Computed values

Formula & Symmetry & System & Functional & Average volume per atom [Å^3/atom] & expt. \\
\hline
ZnTe & F-43m & at 1.5 GPa & bond-order (force field) & 26.7 & ZnTe (F-43m) at ambient pressure: volume 28.22 Å³/atom (diffraction) \\